Simulation summary

Within GGA-PBEsol, wurtzite boron phosphide (P = 10 GPa) (remark: without LO-TO splitting) is found to have a highest zone-center phonon frequency of 852 cm⁻¹. Measurements on BP (zinc blende, F-43m) at ambient pressure find a highest zone-centre phonon of 794 cm⁻¹ (300 K, Raman scattering). Within GGA-PBE, ordered In0.4Ga0.6P0.2Sb0.8 (space group R3m, No. 160) (-2% (10-10) biaxial strain) (remark: doubtful: the k-mesh, or the interpolation on it, may be too coarse) is found to have a density of states within about 0.2 eV of the Fermi level of 0.082 states/eV per atom. B3N2P (space group Imm2, No. 44) (sheared by +4.5% between the [001] and [100] axes) was studied in GGA-PBE, where its theoretical band gap equals 0.76 eV. Within GGA-PBE, Na2SeO4 (space group Fddd) (+2.4% uniaxial strain along [001], other dimensions held) is found to have an energy relative to the unstrained cell of 1.919 meV/atom and a uniaxial stress, positive in tension of 1.889 GPa. NbBGe2 (space group R3m, No. 160) was studied in GGA-PBE (remark: doubtful: it includes the strain energy of another functional's geometry), where its formation energy equals 0.16 eV per atom. MgPb (space group P4/mmm, No. 123) (+1.2% (001) biaxial strain) was studied in DFT-LDA (remark: doubtful; without LO-TO splitting), where its highest zone-center phonon frequency equals 168 cm⁻¹. Within SevenNet-0 (machine-learned potential), Sr2OBr2 (space group Cmmm, No. 65) is found to have a formation energy of -2.34 eV per atom. Within GGA-PBEsol, Ba2ScNbO6 (space group P4/mmm) (at 7.5 GPa) is found to have a volume of 13.2 Å³ per atom. HfMoN2 (space group P-6m2) was studied in GGA-PBE, where its lattice constant a equals 3.637 Å, its lattice constant c equals 4.437 Å, its density equals 9.882 g/cm³ and its mean distance to the nearest neighbour equals 2.100 Å. Within r²SCAN, SrAl2HfO6 (space group P4/mmm, No. 123) is found to have a density of 6.959 g/cm³, a mean distance to the nearest neighbour of 1.971 Å, a lattice constant a of 3.674 Å, a lattice constant c of 7.353 Å and a mean distance from the Hf site to its 12 nearest neighbours of 2.487 Å. Within PET-OMAD-S (machine-learned potential), rutile titanium dioxide (space group P4_2/mnm, No. 136) (sheared by +2.25% between the [100] and [001] axes) is found to have an energy relative to the unstrained cell of 1.883 meV/atom and a shear stress of 2.604 GPa. BaSrHfSnO6 (space group Pmmm, No. 47) was studied in r²SCAN (remark: doubtful), where its hole mass (harmonic mean over directions) equals 1.199 m_e. Within MACE-MPA-0 (machine-learned potential), Zr4CN3 (space group Pmmm, No. 47) is found to have a formation energy of -1.58 eV per atom. CrNiSe2 (space group P-3m1, No. 164) (P = 2.5 GPa) was studied in HSE03, where its theoretical band gap equals 0.00 eV. high cristobalite (silica) (+2% (110) biaxial strain) was studied in GW (G0W0@PBE), where its theoretical band gap equals 8.27 eV. Experiment gives unstrained SiO2 (phase not stated) a band gap of 9.2 eV. Ga3AlAs3Sb (space group Amm2) was studied in GFN1-xTB (tight binding), where its elastic Debye temperature equals 260.9 K. Within r2SCAN+rVV10, Si7C9 (space group Pmm2, No. 25) (P = 2 GPa) is found to have a lattice constant a of 6.117 Å, a lattice constant b of 6.217 Å, a lattice constant c of 5.325 Å, a density of 2.499 g/cm³, a mean distance to the nearest neighbour of 1.681 Å and a shortest distance from C to its first shell of neighbours of 1.501 Å. Within r²SCAN, Ta2Nb4C3 (space group Cm, No. 8) is found to have a density of states within about 0.2 eV of the Fermi level of 0.239 states/eV per atom and an energy relative to the C2/m order with 50% unlike pairs of -0.655 meV/atom. Within DFT-LDA, KYSn2O6 (space group Amm2, No. 38) is found to have a theoretical smallest direct gap of 2.227 eV. TiTaGe2Si2 (space group F222, No. 22) (sheared by +4.5% between the [010] and [001] axes) was studied in r²SCAN, where its mean distance to the nearest neighbour equals 2.559 Å, its shortest distance from Ge to its first shell of neighbours equals 2.538 Å and its longest distance from Ge to its first shell of neighbours equals 2.877 Å. Al3AsSb2 (space group P3m1) was studied in DFT-LDA, where its mean electron effective mass equals 0.11 electron masses. Within RPBE, La2Pd2ZnSn (space group Pc, No. 7) (-1.2% (100) biaxial strain) is found to have a density of states within about 0.4 eV of the Fermi level of 0.690 states/eV per atom. La3BiO4Cl4 (space group I4mm) was studied in GGA-PBE, where its theoretical band gap equals 3.97 eV. CuNi3Sn2Bi (space group Cm) (-1% uniaxial strain along [001]) was studied in GGA-PBEsol, where its volume equals 16.8 Å³ per atom.